Simulation summary

We ran PBEsol on ordered W0.5Mo0.5B2 (P-6m2, No. 187) and found that its mass density is 9.879 g/cm³ and its ⟨dNN⟩ is 1.932 Å. We ran PBE on Cl2 Na1 Tl1 (R-3m, No. 166) and found that its mass density is 4.333 g/cm³, its ⟨dNN⟩ is 2.988 Å, its a is 4.264 Å, its c-axis lattice parameter is 21.77 Å and its average nearest-neighbor distance at the 6-coordinate Tl site is 3.223 Å. When Bi1 Ga1 Ge1 Se4 (I-4m2, No. 119) is calculated with PBEsol, the mass density is 6.586 g/cm³, the ⟨dNN⟩ is 2.702 Å, the a is 5.608 Å, the c-axis lattice parameter is 10.70 Å and the average nearest-neighbor distance at the 6-coordinate Ga site is 2.730 Å. We ran PBEsol on ordered Hf0.75Zr0.25O2 (Pmmm, No. 47) and found that its mass density is 9.836 g/cm³, its ⟨dNN⟩ is 2.175 Å, its a is 3.558 Å, its b lattice parameter is 5.032 Å, its c-axis lattice parameter is 7.116 Å and its average nearest-neighbor distance at the 8-coordinate Zr site is 2.189 Å. We ran PBE on Cu4 Hf1 S4 (I-42m, No. 121) and found that its mass density is 5.548 g/cm³, its ⟨dNN⟩ is 2.353 Å, its a is 5.565 Å, its c-axis lattice parameter is 10.84 Å and its average first-shell bond length around the Cu site is 2.435 Å. We ran PBE on half-Heusler HfNiSi (-0.75% biaxial strain parallel to (001)) and found that its mass density is 9.197 g/cm³, its ⟨dNN⟩ is 2.496 Å, its minimum first-shell distance around Hf is 2.496 Å, its maximum distance from Hf to its first-shell neighbors is 2.496 Å and its out-of-plane strain ε⊥ for the (001) orientation is 0.554 %. When C4 Ge4 Hf3 Si5 (Pm, No. 6) is calculated with PBEsol, the mass density is 7.177 g/cm³, the ⟨dNN⟩ is 2.108 Å, the a is 5.166 Å, the b lattice parameter is 3.138 Å, the c-axis lattice parameter is 14.55 Å and the angle β between the conventional lattice vectors a and c is 95.89 °. We ran PBE on Ag2In (P63/mmc) and found that its mass density is 9.294 g/cm³, its ⟨dNN⟩ is 2.833 Å, its a is 4.829 Å, its c-axis lattice parameter is 5.849 Å and its average first-shell bond length around the Ag site is 3.069 Å. When Mo1 Ni4 Ti1 (F-43m, No. 216) is calculated with PBEsol, the mass density is 8.756 g/cm³, the ⟨dNN⟩ is 2.463 Å, the a is 6.598 Å and the average nearest-neighbor distance at the 6-coordinate Ni site is 2.333 Å. We ran PBEsol on Pd1 Pt1 Si1 Sn1 (Pmc21, No. 26) and found that its mass density is 10.85 g/cm³, its ⟨dNN⟩ is 2.461 Å, its a is 3.719 Å, its b lattice parameter is 6.394 Å, its c-axis lattice parameter is 5.771 Å and its average nearest-neighbor distance at the 8-coordinate Sn site is 2.795 Å. We ran rev-vdW-DF2 on SbB2N3 (P-6m2) and found that its mass density is 4.936 g/cm³, its ⟨dNN⟩ is 1.755 Å, its a is 3.193 Å, its c-axis lattice parameter is 14.13 Å and its average nearest-neighbor distance at the 3-coordinate Sb site is 1.843 Å. Experiment gives unstrained ZnTe (sphalerite, F-43m) a density of 5645 kg/m³. We ran PBE on cubic zinc telluride (-1% biaxial strain parallel to (001)) and found that its mass density is 5.490 g/cm³, its ⟨dNN⟩ is 2.667 Å, its minimum first-shell distance around Zn is 2.667 Å, its maximum distance from Zn to its first-shell neighbors is 2.667 Å and its out-of-plane strain ε⊥ for the (001) orientation is 1.080 %. When PbSrRu2O6 (Fm-3m) is calculated with PBEsol, the mass density is 8.180 g/cm³, the ⟨dNN⟩ is 2.122 Å, the a is 7.838 Å and the average nearest-neighbor distance at the 12-coordinate Pb site is 2.771 Å. We ran PBEsol on Bi1 Ga1 O3 (R3c, No. 161) and found that its mass density is 9.004 g/cm³, its ⟨dNN⟩ is 2.014 Å, its a is 5.525 Å, its c-axis lattice parameter is 13.68 Å and its shortest distance between bismuth and a neighbouring atom is 2.311 Å. When Cu4InBi (F-43m) is calculated with PBEsol, the mass density is 10.19 g/cm³, the ⟨dNN⟩ is 2.692 Å, the a is 7.223 Å and the average first-shell bond length around the Cu site is 2.742 Å. We ran PBEsol on awaruite (FeNi3) (+0.5% uniaxial strain parallel to [001]) and found that its mass density is 9.067 g/cm³, its ⟨dNN⟩ is 2.462 Å, its minimum first-shell distance around Fe is 2.462 Å, its maximum distance from Fe to its first-shell neighbors is 2.470 Å and its strain averaged over the two transverse directions is -0.176 %. When Co1 Fe7 Pt8 (Cmmm, No. 65) is calculated with PBEsol, the mass density is 15.63 g/cm³, the ⟨dNN⟩ is 2.647 Å, the a is 10.74 Å, the b lattice parameter is 14.85 Å, the c-axis lattice parameter is 2.678 Å and the average nearest-neighbor distance at the 12-coordinate Co site is 2.653 Å. We ran PBEsol on Al2 N3 Ti1 (Cmcm, No. 63) and found that its mass density is 3.867 g/cm³, its ⟨dNN⟩ is 1.930 Å, its a is 10.24 Å, its b lattice parameter is 5.810 Å, its c-axis lattice parameter is 4.154 Å and its average nearest-neighbor distance at the 4-coordinate Ti site is 2.048 Å. Measurements on Se1 Te1 Ti1 (CdI2 type, P-3m1) find a density of 5.79 g/cm³ (X-ray diffraction). We ran rev-vdW-DF2 on Se1 Te1 Ti1 (P3m1, No. 156) and found that its mass density is 5.832 g/cm³, its ⟨dNN⟩ is 2.622 Å, its a is 3.625 Å, its c-axis lattice parameter is 6.368 Å and its average nearest-neighbor distance at the 6-coordinate Ti site is 2.664 Å. We ran PBE on Bi1 Ca6 Na2 O12 Sb1 (R-3, No. 148) and found that its mass density is 4.389 g/cm³, its ⟨dNN⟩ is 2.174 Å, its a is 9.638 Å, its c-axis lattice parameter is 11.42 Å and its average nearest-neighbor distance at the 8-coordinate Ca site is 2.623 Å. When VMoSe2Te2 (P-6m2) is calculated with rev-vdW-DF2, the mass density is 6.838 g/cm³, the ⟨dNN⟩ is 2.620 Å, the a is 3.414 Å, the c-axis lattice parameter is 13.47 Å and the average nearest-neighbor distance at the 6-coordinate V site is 2.675 Å. When Mo2 Ni1 (Fm-3m, No. 225) is calculated with PBEsol, the mass density is 9.052 g/cm³, the ⟨dNN⟩ is 2.462 Å, the a is 5.687 Å and the average nearest-neighbor distance at the 4-coordinate Mo site is 2.462 Å. In experiments on RuAl (Pm-3m), the density is 7.95 g/cm³ (B2) and a = 2.992 Å (diffraction). We ran LDA on B2 ruthenium aluminide (Pm-3m, No. 221) and found that its mass density is 8.224 g/cm³, its ⟨dNN⟩ is 2.561 Å, its a is 2.957 Å and its average nearest-neighbor distance at the 8-coordinate Ru site is 2.561 Å. We ran PBE on NaBiHf2O6 (P4mm) and found that its mass density is 7.954 g/cm³, its ⟨dNN⟩ is 2.115 Å, its a is 5.828 Å and its c-axis lattice parameter is 4.210 Å. We ran r²SCAN on Nb2 O10 Ta1 V1 (Cm, No. 8) (under an applied pressure of 5 GPa) and found that its mass density is 5.451 g/cm³, its ⟨dNN⟩ is 1.843 Å and its (V − V0)/V0 is -5.317 %. When Al4 N1 P3 (P-43m, No. 215) is calculated with PBEsol, the mass density is 2.567 g/cm³, the ⟨dNN⟩ is 2.121 Å, the a is 5.180 Å and the average nearest-neighbor distance at the 4-coordinate N site is 1.991 Å. We ran PBE+D3(BJ) on Se3 Sn2 Te3 Zn2 (Cm, No. 8) and found that its mass density is 5.871 g/cm³, its ⟨dNN⟩ is 2.604 Å, its a is 14.94 Å, its b lattice parameter is 3.966 Å, its c-axis lattice parameter is 9.617 Å and its angle β between the conventional lattice vectors a and c is 101.3 °. When Ga2 Li1 Pd1 (Fm-3m, No. 225) (+1.6% biaxial strain parallel to (001)) is calculated with PBEsol, the mass density is 7.356 g/cm³, the ⟨dNN⟩ is 2.647 Å, the minimum first-shell distance around Pd is 2.647 Å, the maximum distance from Pd to its first-shell neighbors is 2.647 Å and the out-of-plane strain ε⊥ for the (001) orientation is -2.248 %. Experiment gives SnTe (rock salt, Fm-3m) a density of 6.44 g/cm³ (300 K). When tin(II) telluride (P63/mmc, No. 194) is calculated with rev-vdW-DF2, the mass density is 6.239 g/cm³, the ⟨dNN⟩ is 3.207 Å, the a is 4.382 Å, the c-axis lattice parameter is 7.886 Å and the shortest distance between tin and a neighbouring atom is 3.207 Å. We ran rev-vdW-DF2 on ordered Sn0.5Ge0.5Te (P21/m, No. 11) and found that its mass density is 6.156 g/cm³, its ⟨dNN⟩ is 2.974 Å, its a is 4.468 Å, its b lattice parameter is 4.348 Å, its c-axis lattice parameter is 12.40 Å and its angle β between the conventional lattice vectors a and c is 90.12 °. When Ga6 S3 Se2 Te1 (Cm, No. 8) is calculated with PBE+D3(BJ), the mass density is 4.622 g/cm³, the ⟨dNN⟩ is 2.431 Å, the a is 6.473 Å, the b lattice parameter is 11.21 Å, the c-axis lattice parameter is 8.207 Å and the angle β between the conventional lattice vectors a and c is 105.1 °. When Ga2 I1 P1 (R3m, No. 160) is calculated with rev-vdW-DF2, the mass density is 4.376 g/cm³, the ⟨dNN⟩ is 2.571 Å, the a is 3.949 Å, the c-axis lattice parameter is 25.07 Å and the average nearest-neighbor distance at the 3-coordinate I site is 2.897 Å.